First-principles data

Within VASP (PBEsol), aluminum-doped GeO2 with a dopant concentration of 10^15 cm⁻³, annealed at 1000 °C after growth at 1200 °C, an anion share of 0.9 and a hydrogen partial pressure of 10^0 bar (remark: hydrogen from H2 or its compound with the anion, whichever gives it the lower chemical potential) is found to have an acceptor ionization energy of 0.112 eV.
Within r2SCAN+rVV10, cesium tetraiodozincate (Cs2ZnI4) (#11) is found to have an average volume per atom of 45.1 Å³/atom.
the Mn5Fe13Ga7Ge3(001) surface (#25) was studied in RPBE, where its E_ads(N) from RPBE equals 0.32 eV, its E_ads(O) from RPBE equals 0.35 eV and its difference in energy of adsorption (N minus O) at the GGA-RPBE level equals -0.04 eV.
zinc hexafluorostannate (ZnSnF6) (#148) (ion: Mn2+) was studied in r2SCAN+U, scaled to measurement, where its Eem(Mn²⁺) from r²SCAN+U equals 2.28 eV.
Within DFT-r2SCAN, EuGeF (R-3m) (remark: the magnetic order is undecided) is found to have a highest magnetic moment on any atom of 6.72 Bohr magnetons, a saturation magnetic polarisation Js of 0.00 T, a modulus of the electron spin polarization P(EF) of 0.0 % and a min(E_non-FM) − EFM of -0.4 meV per magnetic atom.
The (001) surface plane of yttrium chloride (YCl3) (#12) was studied in r2SCAN+D4, where its specific surface energy equals 0.06 J m-2.
Within HSE06+D3, Tl3SeBr (#62) is found to have an average volume per atom of 31.0 Å³/atom.
Within VASP (PBEsol), zinc-doped InAs with a dopant concentration of 10^18.6 cm⁻³, annealed at 375 °C after growth at 400 °C, an anion share of 0.5 and a hydrogen partial pressure of 10^−2.5 bar is found to have a log10 of the hole concentration in cm⁻³ of 18.68, a log10 of the solid solubility limit in atoms/cm³ of 20.11 and a thermodynamic supersaturation of -0.392 eV.
lutetium niobate (LuNbO4) (#35) was studied in r2SCAN+rVV10, where its volumetric mass density equals 7.10 g/cm³, its decomposition energy (negative if stable) equals 125 meV atom⁻¹ and its cohesive energy (E_coh) equals 7.15 eV per atom.
Within r2SCAN+rVV10, LuCCl (#12) is found to have a magnetic moment per atom of 0.00 μB/atom.
Within DD-r2SCANH, LiSiBO4 (#20) is found to have an excess of the smallest direct bandgap over the fundamental bandgap at the DD-r2SCANH level of 0.17 eV.
Within DFT-r2SCAN, Y3Si5 (#189) is found to have a volumetric mass density of 4.26 g/cm³, a decomposition energy (negative if stable) of 19 meV atom⁻¹, a cohesive energy (E_coh) of 5.17 eV per atom and a N(EF) of 0.33 per eV per atom.
Within DFT-r2SCAN, Ba3BiAlO3 (#11) is found to have a volumetric mass density of 5.55 g/cm³, a decomposition energy (negative if stable) of 25 meV atom⁻¹ and a cohesive energy (E_coh) of 5.10 eV per atom.
In experiments on ThN (Fm-3m), the density is 11.9 g/cm³ and the cohesive energy is 1426 kJ/mol, or 7.39 eV per atom (heats of formation). rock-salt thorium mononitride (#225) was studied in DFT-r2SCAN, where its volumetric mass density equals 11.83 g/cm³, its decomposition energy (negative if stable) equals -94 meV atom⁻¹, its cohesive energy (E_coh) equals 7.09 eV per atom and its N(EF) equals 0.51 per eV per atom.
NdNiSb (#129) (face: (0 0 1)) was studied in a learned potential, on slabs that it relaxed and DFT didn't, where its weighted surface energy ⟨γ⟩ from the Wulff construction (slabs optimised with an ML potential, not with DFT) equals 1.07 J m-2, its relative area of the predominant {hkl} family on the equilibrium crystal shape (ECS), from MLIP-optimized slabs without DFT reoptimization equals 36 %, its Wulff shape flatness (MLIP-relaxed slabs, no DFT relaxation) equals 1.42, its elongation of the equilibrium crystal shape from slabs relaxed with a machine-learned potential rather than DFT equals 1, its Wulff shape sphericity (MLIP-relaxed slabs, no DFT relaxation) equals 0.89 and its Wulff area fraction of {001} from slabs relaxed with a machine-learned potential and not with DFT equals 36 %.
Within DFT-PBEsol, F (CN = 3) in HfO2 (t = 3 nm) on a SiO2 IL (tIL = 1.45 nm, dipole = −0.2 V) is found to have an equivalent oxide thickness (EOT) of 2.13 nm.
Within DFT-r2SCAN, NpPd2As2 (#139) is found to have a ΔEf of -0.76 eV per atom.
Within the study of doping limits (r2SCAN+rVV10, against HSE06's band edges), CsCd4P3 (#123) is found to have an n-type Fermi-level pinning position below the conduction band edge of 0.17 eV and an E_pin(p-type) − E_VBM of -0.12 eV.
GaIn3As4 on AlGa3As2Sb2 at +0.8% strain, cation first was studied in DFT-PBEsol, where its magnitude of ε_barrier equals 0.660 %.
Within DFT-r2SCAN, rubidium tetrafluoroaluminate (RbAlF4) (#127) is found to have a stabilisation energy of the self-trapped hole relative to the delocalised hole of 1.69 eV and a depth of the hole polaron level of 4.49 eV.
ThAl4C4 (#87) was studied in r2SCAN+rVV10, where its magnetic moment per atom equals 0.00 μB/atom.
Within VASP (LDA), Ce-doped {Lu10Y2}[Sc8](Al12)O48 is found to have an optical emission energy of 2.590 eV and a vibrational linewidth at 300 K of 219 meV.
LiRu2Ge2 (#38) was studied in DFT-r2SCAN, where its average volume per atom equals 15.1 Å³/atom.
Within VASP (PBEsol with hybrid band edges), sodium-doped CuBr with a dopant concentration of 10^16 cm⁻³, grown at 190 °C with anion share 0.7 and a hydrogen partial pressure of 10^0 bar (remark: hydrogen from H2 or its compound with the anion, whichever gives it the lower chemical potential) is found to have a log10 of the hole concentration in cm⁻³ of 15.11, an acceptor ionization energy of 0.238 eV, a base-10 logarithm of the compensating charge per cubic centimeter of 19.24, a log10 of the solid solubility limit in atoms/cm³ of 17.75 and a thermodynamic supersaturation of -0.161 eV.
as-grown Si:B (B concentration 10^20.02 cm⁻³, growth at 650 °C) was studied in VASP (PBEsol with hybrid band edges), where its log10 of the hole concentration in cm⁻³ equals 20.02, its acceptor ionization energy equals 0.0274 eV, its log10 of the solid solubility limit in atoms/cm³ equals 18.58 and its thermodynamic supersaturation equals 0.544 eV.
KErTe2 (#166) was studied in r2SCAN+rVV10, where its volumetric mass density equals 5.56 g/cm³ and its decomposition energy (negative if stable) equals -156 meV atom⁻¹.
Y2PBr2 (#166) was studied in rev-vdW-DF2, where its ΔEf equals -1.86 eV per atom.
Ga2Al3Ge3Te4 (#31) was studied in optB86b-vdW, where its magnetic moment per atom equals 0.00 μB/atom.
When NaAu(IO3)4 (P1) is measured, the band gap is 2.6 eV. Within DFT-HSE06, NaAu(IO3)4 (#5) is found to have a calculated E_gap of 3.75 eV.
BaCuAs (#194) was studied in DFT-r2SCAN, where its average volume per atom equals 25.1 Å³/atom.
WS2 with 10^17 niobium dopant atoms per cubic centimetre, synthesized at 900 °C with the anion share set to 0 was studied in our DFT code (r2SCAN) (remark: in holes, at the solubility limit), where its base-10 logarithm of the doping limit per cm³ equals 20.15.
Within HSE06 defect energies with PBEsol corrections, Cu2O with 10^18.5 lithium dopant atoms per cubic centimetre, synthesized at 600 °C with the anion share set to 1 (remark: an upper limit) is found to have a base-10 logarithm of the compensating charge per cubic centimeter of 12.